Calculated properties

formula & space group & system & method & result & experiment \\
\hline
Cs4H4SSe2Te & Cm & - & SevenNet-0+D3(BJ) (machine-learned potential) & E_f -0.74 eV atom⁻¹ & - \\
Zn6Se5O & Pm & - & r2SCAN50+SOC & computed bandgap 3.57 eV & - \\
L21 AlCo2Fe & - & ε_biax = -2% in the (001) plane & PBEsol+DMFT & largest long-lived d-shell local moment in the paramagnetic state 2.509 μ_B; largest equal-time local magnetic moment of any d shell 2.735 μ_B & - \\
Pd2Ta & Cmcm & ε_biax = +1.6% in the (001) plane & r2SCAN & V/N 16.1 Å^3/atom & unstrained Pd2Ta (Immm): volume 15.36 Å³/atom (diffraction) \\